TaNbP2 (Imm2), neutral Ta vacancy, 36-atom cell, from the pure elements / vdW-DF-C09 (remark: doubtful: it includes the strain energy of another functional's geometry) / defect formation energy 4.61 eV
o-HfO2(100) surface (Pca2_1), 5.2 Å thick film / HSE06@PBE / computed band gap 5.92 eV [experiment: bulk HfO2 (P21/c): band gap 5.9 eV]
TeO2 (P43212), (001) surface, 7.4 Å film / HSE06@PBE / ionization potential 6.96 eV
TiHfSSe3 (P3m1), neutral sulfur vacancy (V_S), calculated in a cell of 24 atoms / optB88-vdW / density of states within about 0.4 eV of the Fermi level 0.367 states/eV per atom